Within r²SCAN, trigonal GeBi₂Ga₂Te₇ in P3̄m1 (remark: doubtful: it includes the strain energy of another functional's geometry) is found to have a formation enthalpy of -0.2 eV atom⁻¹.
Within WC, orthorhombic HfSiO₄ (hafnium silicate) in Cmmm (under +4.5% shear between [010] and [100]) is found to have a m_e* of 0.54 m_e.
cubic Au₂Bi in Fd3̄m (pressurized to 1 GPa) was studied in rVV10, where its DOS near E_F (about ±0.2 eV) equals 0.236 states/eV per atom.
orthorhombic YScInN₃ in Imm2 was studied in MACE-MPA-0 (machine-learned potential), where its min. optical phonon freq. at Γ (imag. as negative) equals 118.5 cm-1.
Experimentally, unstrained MgSiO3 (enstatite, Pbca) has a static permittivity of 8 (typical rounded value, at MHz to GHz). rhombohedral MgSiO₃ (magnesium metasilicate) in R3c (-1.5% strain applied along the [0001] axis) was studied in GGA-PBE, where its total (electronic + ionic) dielectric constant equals 14.
Within SevenNet-0 (machine-learned potential), rhombohedral Hf₅Al₂C₃ in R3̄m (-1.2% (0001) biaxial strain) is found to have a strain energy of 3.076 meV atom⁻¹ and an average in-plane stress (tensile positive) of -2.584 GPa.
trigonal ordered SnSe₀.₂₅Te₁.₇₅ in P3m1 was studied in r²SCAN, where its DOS near E_F (about ±0.4 eV) equals 0.493 states/eV per atom.
orthorhombic In₃Al₂N₂Sb₃ in Imm2 was studied in PET-OMAD-S (machine-learned potential), where its bulk modulus B equals 74 GPa.
Pt3Cd3Sn2 in Pm (-1% biaxial strain in the (001) plane) was studied in MACE-MPA-0 (machine-learned potential) (remark: doubtful: it relaxed to a cell whose proportions differ from the given one's by over 8%), where its strain energy equals 1.048 meV atom⁻¹ and its average in-plane stress (tensile positive) equals -0.817 GPa.
tetragonal B₂SbN in P4̄m2 was studied in GGA-PBEsol, where its ρ equals 5.551 g/cm^3, its average nearest-neighbor distance equals 1.864 Å, its unit-cell parameter a equals 2.710 Å, its c equals 6.410 Å and its average Sb-site bond length (4 nearest neighbors) equals 2.710 Å.
Within RPBE, tetragonal TiVO₄ in I4̄m2 (remark: doubtful: differences from other cells or methods may come from unequal k-meshes, smearings or other settings) is found to have a near-E_F spin polarization of 97.17 %.
Mg2Hf3O8 in P63mc was studied in GGA-PBE, where its m_e* equals 1.55 m_e.
Within MACE-MPA-0 (machine-learned potential), cubic Ga₄PN₃ in P4̄3m is found to have a formation enthalpy of -0.3 eV atom⁻¹.
tetragonal HfCo₄Al₈ in I4/mmm (+1.5% (110) biaxial strain) was studied in MACE-MPA-0 (machine-learned potential), where its strain energy equals 5.371 meV atom⁻¹ and its average in-plane stress (tensile positive) equals 4.060 GPa.
Experimentally, Bi0.5Na0.5TiO3 (rhombohedral perovskite, R3c) has a band gap of 3.07 eV (powder, UV-vis absorption). tetragonal NaBiTi₂O₆ (sodium bismuth titanate) in I4̄2m was studied in HSE06, where its calculated E_g (direct) equals 3.600 eV.
Within GGA-PBEsol, hexagonal In₂GaTlTe₆ in P6̄m2 is found to have a formation enthalpy of 0.0 eV atom⁻¹.
A nanosheet of ordered InSe₀.₅S₀.₅ (+2% in-plane uniaxial strain perpendicular to the shortest lattice vector) was studied in GGA-PBEsol, where its in-plane strain perpendicular to the loading direction equals -0.537 %.
monoclinic ordered Cd₀.₅Zn₀.₅S in Pm was studied in PBE+D3(BJ), where its m_e* equals 0.15 m_e.
tetragonal ScNbO₄ (scandium niobate) in P4̄m2 was studied in PW91, where its cell volume per atom equals 11 Å3/atom.
Within LDA, cubic RuSi₂ in Fm3̄m is found to have a min. optical phonon freq. at Γ (imag. as negative) of 268.9 cm-1.
Within GGA-PBE, tetragonal BaSnO₂ in P4mm (-1.5% (001) biaxial strain) is found to have a ρ of 6.107 g/cm^3, an average nearest-neighbor distance of 2.327 Å, a smallest first-neighbour distance of tin of 2.229 Å, a largest Sn–ligand distance in the first coordination shell of 2.229 Å and an out-of-plane strain normal to (001) of 4.053 %.
monoclinic ordered W₀.₅Mo₀.₅Se₂ in C2/m (-1.5% strain applied along the [010] axis) was studied in CHGNet 0.3.0+D3(BJ) (machine-learned potential), where its cell volume per atom equals 20 Å3/atom.
Within AM05, hexagonal Pd₈In₃Sn in P6̄m2 is found to have a DOS near E_F (about ±0.4 eV) of 0.385 states/eV per atom.
tetragonal LuBiO₃ in I4/mcm was studied in GGA-PBE, where its cell volume per atom equals 16 Å3/atom.